We ran PBEsol+SOC on FeSi-type AlPt and found that its calculated band gap is 0.00 eV. In the lab, it shows a band gap of 0 eV (a metal, no gap). We ran r²SCAN on Cd2HfO6Ti (R3, No. 146) and found that its volume is 12.5 Å³/atom. We ran HSE06 on TiNiAl6 (C2) and found that its calculated band gap is 0.00 eV. We ran r²SCAN on CuMg3RhY3Zn (P-62c, No. 190) and found that its density of states within about 0.4 eV of the Fermi level is 0.680 states/eV per atom. We ran PBEsol+D3(BJ) on CdCs4MgSn2 (Cm, No. 8) (remark: doubtful: it includes the strain energy of another functional's geometry) and found that its energy relative to the C2/m order with 100% unlike pairs is 0.645 meV/atom. We ran PET-OMat-S (machine-learned potential) on Co2MoY2 (Immm, No. 71) (remark: without LO-TO splitting) and found that its highest zone-center phonon frequency is 213 cm-1. We ran LDA (VWN) on SbOBr (P4/nmm) (+4.5% biaxial strain in the (001) plane) and found that its mean electron effective mass is 0.33 m_e. We ran GGA-PBEsol on TiPtGe2 (Pmc21) (+1.5% uniaxial strain along [010]) and found that its longest distance from Ge to its first shell of neighbours is 2.856 Å and its mean transverse strain is -0.715 %.